First-principles data

Q: What does DFT (LDA) give for In1 Sb1 Sn1 in P63mc (+2.4% strain applied along the [0001] axis)?
A: The volume is 28.3 Å³ per atom.

Task: estimate the r²SCAN+D3(BJ)-ATM result for rubidium hydrosulfide in P21/m.
Answer: volume 25.9 Å³ per atom

Task: estimate the DFT-HSE06 result for Ni2Cu3 in C2/m.
Answer: volume 11.3 Å³ per atom

Task: estimate the DFT-PBEsol result for Al4Sb3As in R-3m (at 3 GPa).
Answer: volume 20.9 Å³ per atom

Task: estimate the DFT-r2SCAN result for rutile tin dioxide (uniaxial ε_[001] = -3%, ε⊥ = 0).
Answer: energy relative to the unstrained cell 16.66 meV/atom and uniaxial stress, positive in tension -14.44 GPa

Task: estimate the DFT-PBEsol result for Hf1 Mo1 O6 W1 in P312.
Answer: volume 11.2 Å³ per atom

Task: estimate the DFT-HSE06 result for K1 Se4 Te1 Tl1 in Cm (biaxial ε∥ = +2.4%, (001) plane).
Answer: calculated band gap 1.43 eV

Task: estimate the DFT (LDA) result for indium(I) chloride in Cmcm.
Answer: volume 26.2 Å³ per atom
In the lab, InCl (P213) shows a volume of 29.56 Å³/atom (diffraction).

Task: estimate the GW (G0W0 from HSE06) result for Be1 Se2 Te3 Zn4 in Cm (pressure: 3 GPa).
Answer: calculated band gap 2.87 eV

Task: estimate the DFT-PBEsol result for titanium diselenide in P21/c.
Answer: formation energy -0.99 eV per atom

Q: What does DFT-PBEsol give for barium zirconate in I4/mcm (biaxial ε∥ = -1.5%, (001) plane)?
A: The lattice constant a is 5.809 Å, the lattice constant c is 8.459 Å, the density is 6.435 g/cm³, the mean distance to the nearest neighbour is 2.219 Å, the shortest distance from Zr to its first shell of neighbours is 2.073 Å and the longest distance from Zr to its first shell of neighbours is 2.115 Å.
Measurements on unstrained BaZrO3 (cubic, Pm-3m) find a density of 6.26 g/cm³ (theoretical density).

Q: What does SOGGA give for Mg2Sn2P3As in C2?
A: The formation energy is -0.24 eV per atom.

Task: estimate the DFT-r2SCAN result for La6 Mn1 N2 Zn1 in I4/mmm (biaxial ε∥ = +2.4%, (110) plane) (remark: doubtful: the cell isn't fully relaxed).
Answer: net magnetic moment 0.59 μB per atom

Q: What does SevenNet-l3i5 (machine-learned potential) give for Cd3 Pt2 Sr1 in P6/mmm (remark: without LO-TO splitting)?
A: The highest zone-center phonon frequency is 183 cm⁻¹.

Q: What does DFT (LDA) give for CaSn2Sb in P4/mmm (-4.5% biaxial strain in the (001) plane, other dimensions held)?
A: The density of states within about 0.2 eV of the Fermi level is 0.447 states/eV per atom and the mean in-plane stress, positive in tension is -7.239 GPa.

Task: estimate the MACE-MPA-0 (machine-learned potential) result for RhIn2 in Cmc21 (-1.5% uniaxial strain along [001]).
Answer: energy relative to the unstrained cell 0.850 meV/atom and uniaxial stress, positive in tension -0.796 GPa